Simulation summary

Within GGA-PBEsol, La5AlS4 (I4/m) is found to have a density of 5.48 g/cm³, an energy above competing phases of 93 meV/atom and a states at Fermi level of 0.44 per eV per atom.
M-type GdTaO4 was studied in r2SCAN, with HSE06's ε∞, where its highest vibration at Γ, with the longitudinal shift equals 827 cm⁻¹.
The (131) surface of Co3Ni2Pd (C2/m) was studied in r²SCAN, where its surface energy equals 1.98 J/m2.
Within r²SCAN, monoclinic LiP3H2 (Cc, no. 9) is found to have a magnetic moment of 0.00 μB/atom.
orthorhombic iron gallium aluminum selenide FeGaAlSe4 (P222, no. 16) was studied in r²SCAN, where its volume equals 24.2 Å³/atom.
orthorhombic cesium magnesium sulfide Cs2Mg3S4 (Ibam, no. 72) was studied in HSE, where its computed least direct gap equals 4.57 eV and its computed band gap with spin-orbit coupling equals 4.53 eV.
Within GGA-PBEsol, cubic hafnium titanium nitride Hf6TiN8 (Fm-3m, no. 225) is found to have a bulk modulus of 262 GPa.
Within r²SCAN, Li2Ta5Ru3Ir3Al2Sn3 (C2) is found to have a computed band gap of 0.76 eV.
Within HSE, TlAlAs2 (P-4m2) is found to have a computed band gap of 0.47 eV.
orthorhombic cesium rubidium gadolinium oxide CsRbGd2O4 (Pmmn, no. 59) was studied in r²SCAN, where its formation energy equals -2.83 eV/atom.
rhombohedral copper scandium oxide CuSc7O12 (R-3, no. 148) was studied in r²SCAN, where its formation energy equals -3.40 eV/atom.
Within r2SCAN+U, orthorhombic calcium lead copper fluoride Ca8PbCu7F32 (Cmmm, no. 65) is found to have a density of 4.23 g/cm³ and an energy above competing phases of 25 meV/atom.
chalcopyrite CuAlS2 was studied in r²SCAN, where its volume equals 18.3 Å³/atom. As measured, it has a volume of 18.38 Å³/atom (diffraction).
Within r²SCAN, trigonal nickel hafnium sulfide NiHfS2 (P3m1, no. 156) is found to have a density of 7.48 g/cm³, an energy above competing phases of 37 meV/atom and a cohesive energy of 5.55 eV/atom.
Within r²SCAN, rhombohedral ThRu3 intermetallic (R-3m, no. 166) is found to have a volume of 17.8 Å³/atom.
The (110) surface plane of rock-salt HfN (Fm-3m, no. 225) (slab: large) was studied in the study of adsorption in BEEF-vdW (on RPBE's structures), where its spread of the adsorption energy of H over BEEF-vdW's ensemble equals 0.11 eV, its spread of the adsorption energy of N over BEEF-vdW's ensemble equals 0.40 eV and its spread of the adsorption energy of H less that of N over BEEF-vdW's ensemble equals 0.32 eV.